crystal & space group & case & theory & remark & result & measured \\
\hline
ZrGeO$_{4}$ (zirconium germanate) & Cmmm, no. 65 & - & rigid-ion Morse (force field) & without LO-TO splitting & highest phonon wavenumber at q = 0 (without LO–TO splitting) 956 cm-1 & ZrGeO4 (I41/a): highest zone-centre phonon 802 cm⁻¹ (powder, Raman spectroscopy) \\
hexagonal boron nitride & - & +1.6% strain applied along the [11$\bar{2}$0] axis & GFN1-xTB (tight binding) & - & electron effective mass m* 0.72 m_e & - \\